First-principles data

WS2, 2D sheet, two monolayers stacked with a 180° twist, sulfur above tungsten by DFT-PBE -> EA 3.91 eV
CoPt2Ni (Pmmm) by DFT-PBEsol -> calculated density 16.38 g/cm^3, mean nearest-neighbour (NN) spacing 2.613 Å, unit-cell edge length a 2.666 Å, lattice parameter b 3.620 Å, unit cell dimension c 5.336 Å, mean Co–neighbor distance (12 nearest neighbors) 2.631 Å
TaVNb2N4 (Pmm2), 1 + 1 superlattice by AM05 -> formation enthalpy -1.47 eV per atom
CsSnI2Br perovskite (P4/mmm) by MS2 -> formation enthalpy -1.16 eV per atom
CoNiSi2Ge2 (R-3m), (4,4) superlattice by DFT (LDA) -> mean density of states in a window of roughly ±0.4 eV centred on EF 0.256 states/eV per atom
Nb6IrAu (Pm-3), 1 + 1 superlattice by DFT (LDA) -> mean density of states in a window of roughly ±0.4 eV centred on EF 0.873 states/eV per atom
SnS2, 2D sheet, bilayer, one layer rotated by 180°, S directly above S by HSEsol -> theoretical Eg 2.21 eV
TiCrCoNiSb2 (R3m), 1 + 1 superlattice by DFT-PBE -> formation enthalpy -0.25 eV per atom
ordered Rb0.5Li0.5Se (P6_3/mmc) by PBE+D3(BJ) -> hole effective mass (harmonic mean over directions) 0.901 m₀
PdNiSTe (P3m1) by DFT-PBE -> formation enthalpy -0.19 eV per atom
GaN by MACE-MPA-0 (machine-learned potential) -> volume per atom 11.7 A^3/atom [expt.: volume 11.52 Å³/atom (diffraction)]
ordered Sn0.5Ge0.5Se2 (P-3m1), (2,2) superlattice by PBE+D3(BJ) -> calculated density 5.937 g/cm^3, mean nearest-neighbour (NN) spacing 2.661 Å, unit-cell edge length a 3.747 Å, unit cell dimension c 23.33 Å, mean Sn–neighbor distance (6 nearest neighbors) 2.707 Å, mean Ge–neighbor distance (6 nearest neighbors) 2.617 Å